Calculated properties

DFT (LDA) run on ZrMo2O8 (P-3m1) finished: volume = 15 Å³ per atom; vs observed: ZrMo2O8 (C2/c): volume = 13.00 Å³/atom (diffraction)
DFT-HSE06 run on In5Sn (Cmmm) finished: volume = 27 Å³ per atom
rigid-ion Morse (force field) run on trigonal Ca2MgO3 (calcium magnesium oxide) (No. 164) finished: volume = 12 Å³ per atom
MACE-MPA-0+D3(BJ) (machine-learned potential) run on trigonal Sc2O2S (No. 164) finished: volume = 13 Å³ per atom; vs observed: Sc2O2S (P63/mmc): volume = 13.43 Å³/atom (diffraction)
MS1 run on trigonal Hf2SnO6 (hafnium tin oxide) (No. 162) finished: volume = 12 Å³ per atom
DFT-PBEsol run on cubic ScAu2Cd intermetallic (No. 225) finished: volume = 18 Å³ per atom
DFT (LDA) run on TaNbW2 (Fm-3m) finished: volume = 16 Å³ per atom
MACE-MPA-0 (machine-learned potential) run on TaMo2Mn (Immm) finished: volume = 15 Å³ per atom
WC run on cubic Ba4Pt intermetallic (No. 221) finished: volume = 49 Å³ per atom
PET-OMat-S (machine-learned potential) run on RbMgSbCl6 (P312) finished: volume = 33 Å³ per atom
r2SCAN+SOC run on LaPtAuIn (R3m) finished: volume = 23 Å³ per atom
OFR2 run on cubic ScCo2In intermetallic (No. 225) finished: volume = 14 Å³ per atom
PET-OMat-S (machine-learned potential) run on trigonal HfFe5S6 (hafnium iron sulfide) (No. 162) (remark: not the ground state) finished: volume = 14 Å³ per atom
PET-OMat-S (machine-learned potential) run on orthorhombic Co3Al2B2 (cobalt aluminum boride) (No. 65) finished: volume = 10 Å³ per atom
DFT-PBEsol run on anti-NiAs-type NbN, +1% (11-20) biaxial strain finished: volume = 11 Å³ per atom; vs observed: unstrained NbN (P63/mmc): volume = 10.55 Å³/atom (diffraction)
PET-MAD-S 1.6 (machine-learned potential) run on half-Heusler TiCoSb, +1.5% (001) biaxial strain finished: volume = 17 Å³ per atom
DFT-HSE06 run on MoAg2Cu (I4/mmm) finished: volume = 16 Å³ per atom
r2SCAN+SOC run on trigonal TlGeSbI6 (No. 149) finished: volume = 44 Å³ per atom
PET-MAD-S 1.6 (machine-learned potential) run on orthorhombic Nb3Ru intermetallic (No. 71) finished: volume = 17 Å³ per atom
PET-MAD-S 1.6 (machine-learned potential) run on tetragonal AgCuZnGeS4 (No. 82) finished: volume = 20 Å³ per atom
PBEsol+D3(BJ) run on rhombohedral GaAl2BAs4 (No. 160) finished: volume = 20 Å³ per atom
DFT-PBEsol run on orthorhombic ordered Sn0.2Ge0.8 (No. 74), -1.2% (100) biaxial strain finished: volume = 25 Å³ per atom
PET-OMat-S (machine-learned potential) run on monoclinic Mg2CoZnCu2 intermetallic (No. 12) finished: volume = 14 Å³ per atom
DFT-PBEsol run on monoclinic Al2STeSe (No. 9) finished: volume = 26 Å³ per atom
DFT-PBEsol run on tetragonal Ir5Ni intermetallic (No. 123) finished: volume = 13 Å³ per atom
DFT-r2SCAN run on InAlPBi (P2221) finished: volume = 28 Å³ per atom
DFT-PBEsol run on monoclinic VWSb4 (vanadium tungsten antimonide) (No. 8) finished: volume = 21 Å³ per atom
DFT-r2SCAN run on orthorhombic MgCdSeTe (No. 24) finished: volume = 31 Å³ per atom
DFT-PBEsol run on trigonal RuCoPbO6 (ruthenium cobalt lead oxide) (No. 149), 8 GPa (remark: doubtful) finished: volume = 11 Å³ per atom
DFT-HSE06 run on monoclinic Sn2Ge3C (No. 8) finished: volume = 22 Å³ per atom
DFT-PBEsol run on orthorhombic Sr4SiGeO8 (No. 22) finished: volume = 15 Å³ per atom
DFT-PBEsol run on trigonal SrBiPO6 (No. 149) finished: volume = 13 Å³ per atom